Calculated properties

Ba2TcSe4 (I4/mmm), -1.2% biaxial strain in the (100) plane
functional: PET-OMAD-S (machine-learned potential)
volume: 27 Å³ per atom

NiCaO (P42/mmc), in the CaNiN lattice
functional: r2SCAN+rVV10
largest spin moment on one atom: 0.000 μB

MgH2 (Fm-3m)
functional: r2SCAN+D3(BJ)
volume: 9 Å³ per atom
observed: MgH2 (P42/mnm): volume = 10.27 Å³/atom (diffraction)

CsCl-type SrTe (Pm-3m), under 3 GPa pressure
functional: DFT-HSE06
calculated smallest direct gap: 0.944 eV
hole mass (harmonic mean over directions): 0.246 m_e
median energy of the optical transitions: 5.364 eV
observed: SrTe (Fm-3m) at ambient pressure: smallest direct gap = 3.6 eV (optical spectroscopy)

KIBr2 (R-3m)
functional: PET-OMat-S (machine-learned potential)
elastic constant C11: 4.44 GPa
elastic constant C12: 5.97 GPa
elastic constant C13: 6.38 GPa
elastic constant C33: 22.87 GPa
elastic constant C44: -3.12 GPa

Ti2MnIr2PdAl2 (P-4m2)
functional: mBEEF
density of states within about 0.2 eV of the Fermi level: 0.287 states/eV per atom

V2Ta5 (R-3m)
functional: PET-OMat-S (machine-learned potential)
lowest optical phonon at the zone centre (negative if imaginary): 80.52 cm⁻¹

PtCeSi (I41md), under 4.5 GPa pressure
functional: DFT-HSE06
volume: 20 Å³ per atom

CoIrRu (Pmm2)
functional: TPSS
net moment: 0.4 μB per atom

Ca4PS2Cl (I4/mmm)
functional: DFT-HSE06
energy of formation: -2.0 eV per atom

Sn3S2SeTe3 (R3)
functional: rev-vdW-DF2
energy of formation: -0.2 eV per atom

SnLa2I2 (R-3m)
functional: r2SCAN+D3(BJ)
energy of formation: -1.6 eV per atom

Lu2Br5 (P21/m), -3% [010] uniaxial strain
functional: HISS
calculated band gap: 0.0 eV

TiWIr6 (P-6m2)
functional: DFT-PBEsol
remark: without LO-TO splitting
top optical phonon: 259 cm⁻¹

InPd3Ag3Sb (Imm2), under biaxial strain of +2.4% in the (010) plane
functional: r2SCAN+SOC
density of states within about 0.2 eV of the Fermi level: 0.363 states/eV per atom

ordered CdS0.8Se0.2 (R3m), under biaxial strain of +1% in the (0001) plane
functional: PET-OMAD-S (machine-learned potential)
energy relative to the unstrained cell: 1.443 meV/atom
mean in-plane stress, positive in tension: 0.921 GPa

ZnCaPbS3 (Cmcm)
functional: HLE16
hole mass (harmonic mean over directions): 0.829 m_e

Bi2ScS4I (C2/m)
functional: PET-MAD-S 1.6 (machine-learned potential)
remark: without LO-TO splitting
top optical phonon: 292 cm⁻¹

Ca3SiO (Imma)
functional: DFT-HSE06
calculated band gap: 0.6 eV
observed: band gap = 0.87 eV (powder, diffuse reflectance)

La2Sb2Te3 (R-3m)
functional: r2SCAN+rVV10
energy of formation: -0.3 eV per atom

YCaNaF6 (P3)
functional: RPA@r2SCAN
energy of formation: -4.0 eV per atom

Ba2Zn7Sn (P-4m2)
functional: DFT-r2SCAN
density: 6.214 g/cm³
mean distance to the nearest neighbour: 2.821 Å
lattice constant a: 4.572 Å
lattice constant c: 10.88 Å
mean distance from the Sn site to its 4 nearest neighbours: 2.749 Å

Hg4Se3S (Cc)
functional: rev-vdW-DF2
median energy of the optical transitions: 3.175 eV
energy relative to the Pm order: -4.130 meV/atom
hole mass (harmonic mean over directions): 0.911 m_e

Ta4IrRhCo2 (Amm2)
functional: BEEF-vdW
density of states within about 0.2 eV of the Fermi level: 0.943 states/eV per atom

LiRb5SbAs (R3m), in the K5LiSbAs lattice
functional: DFT-HSE06
mean electron mass: 0.18 electron masses

Au3AlO6 (C2/m)
functional: DFT-PBEsol
volume: 12 Å³ per atom

zinc-blende Si0.5Sn0.5
functional: DFT-r2SCAN
energy of formation: 0.1 eV per atom

TiZr2S6 (P-31m), 33% unlike-species pairs, P-31m ordering
functional: optB88-vdW
remark: doubtful: it includes the strain energy of another functional's geometry
energy of formation: -1.9 eV per atom

Sc4As2SbSe (P2/m), under biaxial strain of +1.2% in the (001) plane
functional: DFT-r2SCAN
volume: 22 Å³ per atom

Zn3Cd2MgTe6 (Cm)
functional: DFT-r2SCAN
shortest distance from Mg to its first shell of neighbours: 2.748 Å
longest distance from Mg to its first shell of neighbours: 2.798 Å

Al7Cu2Ni3Co2 (Amm2), under biaxial strain of -1% in the (010) plane
functional: DFT-r2SCAN
density of states within about 0.4 eV of the Fermi level: 0.358 states/eV per atom
energy relative to the unstrained cell: 2.845 meV/atom
mean in-plane stress, positive in tension: -3.905 GPa

CoFeZr2 (P4/mmm)
functional: DFT-PBEsol
net moment: 0.2 μB per atom